Computed values

r²SCAN run on tetragonal GaBAs₂ [P4̄m2, #115], at 12 GPa (remark: without LO-TO splitting) finished: maximum zone-center phonon frequency (no LO-TO splitting) = 674 cm^-1
r²SCAN+rVV10+SOC run on monoclinic Pb₂HgI₂Cl₂ [Cm, #8] finished: directional harmonic mean hole mass ⟨1/mh*⟩⁻¹ = 0.470 m0
HSE run on monoclinic Hg₂CdMgS₄ [Pm, #6] finished: a = 6.742 Å, unit-cell edge length b = 4.151 Å, c lattice constant = 7.145 Å, density ρ = 5.532 g/cm3, mean distance to the closest neighbouring atom = 2.505 Å, ∠(a, c) of the conventional cell = 90.05 deg
r²SCAN run on trigonal B₂AsP [P3m1, #156], 2 + 2 superlattice finished: cell volume per atom = 13 Å^3/atom
HSE run on cubic In₂Rh [Fm3̄m, #225] finished: cell volume per atom = 21 Å^3/atom
GGA-PBEsol run on tetragonal K₄RbCsTe₂H₂ [I4/mmm, #139] finished: mean electronic dielectric constant ε∞ = 4.077, zero-frequency electronic refractive index (directional average) = 2.019, linear birefringence (e-ray index minus o-ray index) = 0.003
r²SCAN+D3(BJ) run on KRbNaInF6 [F-43m] (remark: doubtful: it includes the strain energy of another functional's geometry) finished: E_form = -3.0 eV per atom
WC run on SrZn2InSi [I4mm] finished: computed band gap = 0.0 eV
HSE12s run on orthorhombic Cu₂Na₄PSb [Amm2, #38] finished: computed smallest direct gap = 1.363 eV, directional harmonic mean hole mass ⟨1/mh*⟩⁻¹ = 0.545 m0
PET-OMat-S+D3(BJ) (machine-learned potential) run on monoclinic Te₄Sb₃AsSe₂ [Cm, #8] (remark: without LO-TO splitting) finished: maximum zone-center phonon frequency (no LO-TO splitting) = 195 cm^-1
LDA+U run on cubic BTaO₄ [F4̄3m, #216] finished: Debye temperature (elastic) = 396.9 K
B3LYP+SOC run on cubic ordered Hg₀.₂₅Zn₀.₇₅Te [P4̄3m, #215] finished: cell volume per atom = 32 Å^3/atom
HSE run on Al4AsO3 [I4/mmm] finished: cell volume per atom = 13 Å^3/atom
r²SCAN run on AlGa3Se6 [Cm] finished: E_form = -0.8 eV per atom
OFR2 run on VB [I41/amd] (remark: doubtful: it includes the strain energy of another functional's geometry) finished: E_form = -0.9 eV per atom [experimental value: VB (Cmcm): formation enthalpy = -138.49 kJ/mol (298 K)]
LDA run on half-Heusler TiIrSb [F-43m] finished: electron effective mass = 0.61 m0
GGA-PBEsol run on ScAgCd2 [Fm-3m], +0.8% biaxial strain in the (111) plane (remark: without LO-TO splitting) finished: maximum zone-center phonon frequency (no LO-TO splitting) = 213 cm^-1
GGA-PBEsol run on tetragonal Ga₂CuAsS₂ [I4̄m2, #119], +2% uniaxial strain along [100] finished: cell volume per atom = 20 Å^3/atom
PET-OMAD-S (machine-learned potential) run on CuHg2BS4 [I-4] finished: shear modulus (VRH average) = 26.02 GPa, E_Hill = 70.47 GPa, C11 = 107.4 GPa, C12 = 72.12 GPa, C13 = 70.43 GPa, C33 = 90.03 GPa
MACE-MPA-0 (machine-learned potential) run on monoclinic SrGeAs₂O₈ [C2/m, #12] finished: bulk modulus K = 62 GPa
GGA-PBEsol run on monoclinic CaBaB₂O₅ [C2, #5] (remark: doubtful) finished: directional harmonic mean hole mass ⟨1/mh*⟩⁻¹ = 3.057 m0
HSE run on delafossite CoPdO₂ [R3̄m, #166], +3.6% shear strain between [11-20] and [1-100] finished: computed band gap = 0.0 eV [experimental value: unstrained CoPdO2 (delafossite, R-3m): band gap = 0 eV (metallic, no gap)]
GGA-PBEsol run on orthorhombic ordered Hg₀.₅Zn₀.₅S [Pna2₁, #33], +2% biaxial strain in the (001) plane, other dimensions held finished: lowest zone-centre optic mode frequency (negative when imaginary) = 32.09 cm^-1
LAK run on rhombohedral BaB₂HfO₆ [R3̄, #148] finished: directional harmonic mean hole mass ⟨1/mh*⟩⁻¹ = 4.148 m0